DFT results

At the r2SCAN level, orthorhombic ScInO3 (Imma) (at the lattice parameters of YScO3) shows a calculated electronic band gap of 1.62 eV.
According to B1WC, half-Heusler PtTiGe (F-43m) (uniaxial strain ε = +1.5% along [110]) has a calculated electronic band gap of 1.74 eV.
At the PBEsol+SOC level, Ti3Mg2 (R-3m) shows a calculated electronic band gap of 0.00 eV.
According to HSE06, rhombohedral ordered In0.25Ga0.75P0.75As0.25 (R3m) ((0001) in-plane biaxial strain of -1.5%, no out-of-plane cell relaxation) has a calculated electronic band gap of 1.26 eV.
According to PBEsol, tetragonal GaCa2Sr (P4mm) has a calculated electronic band gap of 0.00 eV.
At the LDA level, tetragonal sodium zinc arsenate (NaZnAsO4) (I-4) shows a calculated electronic band gap of 3.03 eV.
At the HSE06 level, orthorhombic ordered Ba0.5Sr1.5CoPdN (Fmmm) ((010) biaxial strain, ε = +1%) shows a calculated electronic band gap of 0.00 eV.
At the DD-RSH-CAM level, monoclinic ordered SnS0.5Te0.5Se (Cm) shows a calculated electronic band gap of 2.37 eV.
According to HSE06, orthorhombic MoHfB4 (Immm) has a calculated electronic band gap of 0.00 eV.
At the mTASK level, MgCdZnSe3 (Cm) shows a calculated electronic band gap of 3.30 eV.
At the HSE06 level, LaCuSi3 (I4mm) shows a calculated electronic band gap of 0.00 eV.
At the r2SCAN level, tetragonal AgCa2SrN (P4/mmm) shows a calculated electronic band gap of 0.00 eV.
According to HSE06, Sr2HfTe4 (Pbam) has a calculated electronic band gap of 1.09 eV.
According to SCAN, tetragonal Al7AuLa2 (P-4m2) (at the lattice parameters of Sr2AuAl7) has a calculated electronic band gap of 0.00 eV.
According to AM05+SOC, hexagonal HfSe (P63/mmc) has a calculated electronic band gap of 0.00 eV.
At the TM level, orthorhombic PtAl (Pmma) (at the lattice parameters of CoPt) shows a calculated electronic band gap of 0.00 eV. In experiments on unstrained PtAl (cubic chiral B20 (FeSi type), P213), the band gap is 0 eV (metallic, no gap).
At the HSE06 level, SrCa2S3 (P-3m1) (on the lattice of SrCa2Se3) shows a calculated electronic band gap of 3.63 eV.
At the r2SCAN level, trigonal Cd2MgO3 (P-3m1) ((0001) biaxial strain, ε = -1.5%) shows a calculated electronic band gap of 1.22 eV.
According to HISS, Ta2WB4 (Immm) has a calculated electronic band gap of 0.00 eV.
According to HISS, kesterite copper magnesium tin sulfide has a calculated electronic band gap of 1.91 eV. In experiments on Cu2MgSnS4 (I-4), the band gap is 1.55 eV (film, optical absorption).
At the LAK level, rhombohedral YSbO3 (R3m) shows a calculated electronic band gap of 3.96 eV.
According to DD-r²SCANH, orthorhombic Lu2S2Te (Immm) has a calculated electronic band gap of 2.90 eV.
At the HSE06 level, monoclinic Al6OsFe2Ti2Hf (Cm) shows a calculated electronic band gap of 0.80 eV.
At the LDA+SOC level, KAgGeCl6 (F-43m) shows a calculated electronic band gap of 1.04 eV.
At the HSE06+D3(BJ) level, trigonal GaIn2TeSe2 (P3m1) (uniaxial strain ε = +1.6% along [11-20]) shows a calculated electronic band gap of 0.71 eV.
According to PBEsol, trigonal ordered Cs0.5Rb0.5AgTe (P-3m1) has a calculated electronic band gap of 0.49 eV.
According to HSE06, Pt2Mo-type Ni2V ((001) biaxial strain, ε = -2.4%) has a calculated electronic band gap of 0.00 eV.
According to HSE06, wurtzite boron phosphide has a calculated electronic band gap of 1.83 eV. Experimentally, BP (zincblende, F-43m) has a band gap of 2.1 eV (300 K).
At the r2SCAN level, rhombohedral Zn4NiY (R3m) shows a calculated electronic band gap of 0.00 eV.
According to r²SCANh, BaTiS3 (R-3c) (on the lattice of BaHfS3) has a calculated electronic band gap of 0.82 eV. In experiments on unstrained BaTiS3 (hexagonal, P63cm), the band gap is 0.3 eV (approximate value).
At the revPBE0 level, orthorhombic Ga3B2P5 (Imm2) (at the lattice parameters of Ga3B2As5) shows a calculated electronic band gap of 2.42 eV.
At the HSE06 level, tetragonal Zn3S2Se (I-4m2) ((100) biaxial strain, ε = -1%) shows a calculated electronic band gap of 2.96 eV.